With PBEsol, we obtain for Sc3Na2KSe6 [#8] a mean atomic volume of 24 A^3/atom. In experiments on unstrained Sn (I41/amd), the volume is 27.05 Å³/atom (diffraction). With GFN1-xTB (tight binding), we obtain for β-tin (+1% axial strain in the [001] direction) a mean atomic volume of 22 A^3/atom. In experiments on unstrained Cu2BaS2 (Pnma), the volume is 19.67 Å³/atom (diffraction). With PET-OMAD-S (machine-learned potential), we obtain for Cu2BaS2 [#141] (-1% biaxial strain parallel to (001)) a mean atomic volume of 24 A^3/atom. With r²SCAN, we obtain for MgN6 (magnesium azide) [#70] (remark: doubtful: two programs disagree under PBEsol) a mean atomic volume of 17 A^3/atom. Calculations on HgZnS2 [Pmc21] with LDA yield a mean atomic volume of 21 A^3/atom. Calculations on Pt2TiYCa [#119] with HSE06 yield a mean atomic volume of 23 A^3/atom. Calculations on Al7As5Sb2 [R3m] (at 3 GPa) with PBEsol yield a mean atomic volume of 24 A^3/atom. Calculations on GaRhHfMg [#216] with HSE06 yield a mean atomic volume of 17 A^3/atom. In the lab, SnO2 (P42/mnm) shows a volume of 11.92 Å³/atom (diffraction). With HSE06, we obtain for rutile stannic oxide [#136] a mean atomic volume of 12 A^3/atom. Calculations on Ta2TiCN2 [#164] with AM05 yield a mean atomic volume of 10 A^3/atom. With SevenNet-0 (machine-learned potential), we obtain for HfCuLiBr6 [#146] a mean atomic volume of 32 A^3/atom. When unstrained TiSe2 (P-3m1) is measured, the volume is 21.80 Å³/atom (diffraction). Calculations on 1T-titanium diselenide (-2.4% axial strain in the [1-100] direction) with r2SCAN+D3(BJ) yield a mean atomic volume of 22 A^3/atom. Calculations on BiLiCa [#139] with PET-OMAD-S (machine-learned potential) yield a mean atomic volume of 27 A^3/atom. With PBEsol, we obtain for Ru5MoSi4 [#123] a mean atomic volume of 13 A^3/atom. Calculations on CaMgHf2O6 [Imm2] with MS0 yield a mean atomic volume of 12 A^3/atom. With PBEsol, we obtain for PtMn2W [#123] a mean atomic volume of 13 A^3/atom. Calculations on CoMo2 [#140] with r2SCAN-L yield a mean atomic volume of 14 A^3/atom. When unstrained AlAs (F-43m) is measured, the volume is 22.67 Å³/atom (diffraction). With r²SCAN, we obtain for zinc-blende aluminum arsenide (+1.5% axial strain in the [110] direction) a mean atomic volume of 23 A^3/atom. With PBEsol, we obtain for CaZrN2 [P4/nmm] a mean atomic volume of 16 A^3/atom. Calculations on Pb2CGe [Fmm2] with PBEsol yield a mean atomic volume of 27 A^3/atom. With MS-PBEl, we obtain for NiAlGe [F-43m] a mean atomic volume of 15 A^3/atom. With r²SCAN, we obtain for InGaZnO4 (IGZO) [#160] (-1.5% axial strain in the [11-20] direction) a mean atomic volume of 12 A^3/atom. With LDA, we obtain for Co3Ga2Ge [Cmmm] a mean atomic volume of 11 A^3/atom. Calculations on La2Rh4NiPdB2 [I4/mmm] with HISS yield a mean atomic volume of 15 A^3/atom.